First-principles data

KBO2 (R-3c); BEEF-vdW; calculated VBM–CBM gap 4.2 eV
cubic Laves phase GdRh2; r2SCAN; net magnetization 2.3 μ_B/atom [observed: net moment = 2.33 μB/atom (roughly, by magnetic measurements)]
LiBa4Ta3O12 (P63mc); r2SCAN; energy required to separate the solid into free neutral atoms 6.64 eV/atom
X2-Y2SiO5 (C2/c); PBEsol (remark: of the electrons alone, at long wavelengths); index of refraction (n) 1.89; Δn 0.0297 [observed: refractive index = 1.785 (single crystal, at 633 nm, printed as n_xy)]
β-GaS (P63/mmc); PBE; cell volume per atom 25 Å³/atom [observed: volume = 21.57 Å³/atom (diffraction)]
AgBiP2Se6 (R-3); PBE0; cell volume per atom 29 Å³/atom [observed: volume = 25.30 Å³/atom (293 K, diffraction)]
C15 ScAl2 (Fd-3m); r2SCAN+rVV10; energy required to separate the solid into free neutral atoms 4.43 eV/atom
orthorhombic perovskite NaOsO3; PBE+D3; incompressibility 158 GPa [observed: bulk modulus = 152 GPa (orthorhombic perovskite, synchrotron XRD compression to 41 GPa)]
CeCo3B2 (P6/mmm); revTPSS; net magnetization 0.0 μ_B/atom
NiCr2O4 (Fd-3m); r2SCAN (remark: in the listed cell's axes, as a mean over any domains of the calculated I4_1md structure); elastic stiffness constant C11 260 GPa; elastic stiffness constant C12 168 GPa; elastic stiffness constant C13 168 GPa; elastic stiffness constant C33 260 GPa; elastic stiffness constant C44 77.9 GPa; elastic stiffness constant C66 77.9 GPa [observed: C11 = 252 GPa (spinel), C12 = 140 GPa (spinel), C44 = 83.5 GPa (spinel)]
B2 HfCo (Pm-3m); r2SCAN+D3; cell volume per atom 16 Å³/atom [observed: volume = 15.84 Å³/atom (diffraction)]
D024 TiNi3; vdW-DF3-opt2; elastic stiffness constant C33 379 GPa; elastic stiffness constant C44 88.2 GPa; elastic stiffness constant C66 106 GPa
alpha-FeP4 (P21/c); PBEsol; E_f -0.5 eV/atom
β-Bi2Mo2O9; r2SCAN+D3 (remark: D3 may have made this false; the highest polar mode's); TO phonon frequency at Γ 922 cm^-1
orthorhombic perovskite LaGaO3; RPBE, under hydrostatic pressure; incompressibility 140 GPa [observed: bulk modulus = 172 GPa (isothermal equation of state from diffraction to 2.2 GPa)]
Sr2YNbO6 (P21/c); PBEsol; cell parameter a 5.768 Å; unit-cell parameter b 5.862 Å; lattice constant c 10.002 Å; interaxial angle β 124.98 degrees